Q: What does PBEsol give for the tetragonal Cu2MnMgS4(100) surface in I-42m (10.6 Å thick film)?
A: The DOS within ~0.2 eV of E_F is 0.286 states/eV per atom, the degree of spin polarisation around E_F is 99.25 % and the largest single-site spin moment (m_max) is 3.520 μ_B.

Task: estimate the r2SCAN result for the tetragonal RhCrHf2(110) surface in P4/mmm (6.8 Å thick film).
Answer: nearest-neighbor distance averaged over all atoms 2.739 angstrom, film thickness (nucleus to nucleus) 4.630 angstrom and shortest interatomic distance d_min 2.668 angstrom

Q: What does HISS give for hexagonal Ru3Hf3Ge2Si in P-62m?
A: The theoretical E_gap is 0.0 eV.

Task: estimate the r2SCAN result for the (110) surface of Ba3Ag4Sn2 in C2/m (8.9 Å film).
Answer: surface energy σ 0.8 J m⁻²

Task: estimate the PBEsol result for HoPtSb in F-43m.
Answer: unit-cell edge length a 6.534 angstrom

Q: What does PBEsol+DMFT give for a neutral Sr vacancy (8-fold site) in Sr3Cr2O8 in C2 (26-atom cell)?
A: The maximum long-time d-shell magnetic moment in the paramagnetic phase is 1.032 μ_B and the largest instantaneous d-shell moment m_inst is 1.829 μ_B.

Q: What does r²SCAN+D3(BJ) give for Ta8Se3S in I4mm?
A: The formation energy per atom is -0.6 eV per atom.

Q: What does rev-vdW-DF2 give for Nb incorporated on the Zr sublattice (Nb_Zr) (site 1 of 2) in orthorhombic NiZrSi in Imm2 (1-in-8 replacement) (remark: doubtful: it includes the strain energy of another functional's geometry)?
A: The ΔE_sub is 0.7 eV.

Task: estimate the PBEsol result for the orthorhombic BiGa2SbO8(010) surface in Cmmm (10.0 Å thick film).
Answer: theoretical minimum direct band gap 0.469 eV

Q: What does optB88-vdW give for Ca incorporated on the Ba sublattice (Ca_Ba) in monoclinic Ti3SrBa2O9 in Cm (1-in-4 replacement) (remark: doubtful: it includes the strain energy of another functional's geometry)?
A: The ΔE_sub is 0.3 eV.

Experiment gives undoped Al2SiO5 (Pnma) a band gap of 9.1 eV (single crystal, XPS valence edge plus core-level electron energy loss onset).
Task: estimate the MGGAC result for Bi substituting for Al (4-fold site) in sillimanite (Al2SiO5) in Pnma (1 in 16).
Answer: theoretical max. energy gap near E_F 4.284 eV and theoretical HOMO-LUMO gap 4.284 eV

Task: estimate the PET-OMat-S (machine-learned potential) result for CuInSn2 in P4/mmm.
Answer: bulk modulus 46 GPa

Q: What does HSE06 give for monoclinic Ti2CPb in C2/m?
A: The theoretical E_gap is 0.0 eV.

Q: What does PBEsol give for the rhombohedral Sn2Ge3SeTe4(11-20) surface in R3m (6.4 Å thick film)?
A: The surface energy σ is 0.4 J m⁻².

Task: estimate the PBEsol result for the monoclinic Sn3Ir2(110) surface in C2/c (10.3 Å thick film).
Answer: surface energy σ 1.3 J m⁻²

Task: estimate the r2SCAN result for rhombohedral SnAgCl3 in R-3.
Answer: average volume per atom 27 A^3/atom

Q: What does PBEsol give for the tetragonal NiCo5Ir(100) surface in I4mm (3.8 Å thick film)?
A: The DOS within ~0.2 eV of E_F is 1.467 states/eV per atom, the degree of spin polarisation around E_F is -59.75 % and the largest single-site spin moment (m_max) is 1.935 μ_B.

Q: What does vdW-DF3-opt2 give for the (110) surface of Pt5Zn in P4/mmm (9.7 Å film)?
A: The work function φ is 5.7 eV.

Task: estimate the SevenNet-l3i5+D3(BJ) (machine-learned potential) result for monoclinic In8Te2Se3S3 in Cm (remark: without LO-TO splitting).
Answer: ω_max(Γ) 268 cm-1

Task: estimate the rVV10 result for a neutral Se vacancy (site 2 of 7) in WMo3SSe7 in P3m1 (36-atom cell, from the pure elements).
Answer: E_f 2.8 eV

Q: What does PBEsol give for the (11-20) surface plane of trigonal holmia (Ho2O3) in P-3m1 (5.4 Å thick film) (remark: not the ground state)?
A: The net spin moment is 1.6 μB/atom.

Task: estimate the r2SCAN result for tetragonal GaZn2AgO4 in I-42m.
Answer: formation energy per atom -1.4 eV per atom

Q: What does EV93 give for a neutral Ba-site vacancy (V_Ba) in monoclinic ZnBa2O2Cl2 in C2/m (periodic cell with 28 atoms)?
A: The net magnetic moment of the simulation cell (spin only) is 1.996 μ_B and the largest single-site spin moment (m_max) is 0.491 μ_B.

Task: estimate the SCAN+rVV10 result for a slab cut parallel to the (110) plane of Pd2ZrLa (around 7 Å in thickness, indices relative to the ordered structure's axes, outermost La exchanged for Lu).
Answer: work function φ 3.7 eV

Q: What does r²SCAN+SOC give for the monoclinic TiZrSb2(100) surface in P21 (11.0 Å thick film)?
A: The theoretical E_gap is 0.0 eV.

Q: What does PET-OMAD-S (machine-learned potential) give for Na4Lu4Se5S3 in Cm?
A: The modulus of rigidity (Hill average) is 25.56 GPa, the Young's modulus (Voigt–Reuss–Hill average) is 63.56 GPa, the frequency of the highest optical mode at Γ in the computed cell is 247.3 cm-1, the excess enthalpy over a mechanical mixture of R-3m NaLuSe2 and R-3m NaLuS2 is 2.917 meV/atom, the Poisson's ratio (Voigt–Reuss–Hill average) is 0.244 and the polycrystalline P-wave velocity is 3.622 km/s.

Task: estimate the HSE06 result for the (110) surface of MnNi2Ga3 in P4/mmm (5.8 Å film).
Answer: theoretical E_gap 0.0 eV

Q: What does PBEsol+DMFT give for the (10-10) surface of HfMn2 in P63/mmc (4.2 Å film)?
A: The maximum long-time d-shell magnetic moment in the paramagnetic phase is 3.226 μ_B and the largest instantaneous d-shell moment m_inst is 3.447 μ_B.

Task: estimate the PBEsol result for the orthorhombic PtZr3N(110) surface in Cmcm (9.6 Å thick film).
Answer: surface energy σ 2.2 J m⁻²

Task: estimate the HISS result for tetragonal LuMgNO in P4/mmm.
Answer: bulk modulus 178 GPa

Task: estimate the HISS result for the orthorhombic Pd5V(010) surface in Cmmm (11.4 Å thick film).
Answer: theoretical E_gap 0.0 eV

Q: What does optPBE-vdW give for a neutral As antisite on the P site (As_P) (site 2 of 2) in orthorhombic Al6GaP4As3 in Imm2 (28-atom host supercell, chemical potentials taken from the elemental phases) (remark: doubtful: it includes the strain energy of another functional's geometry)?
A: The E_f is 0.4 eV.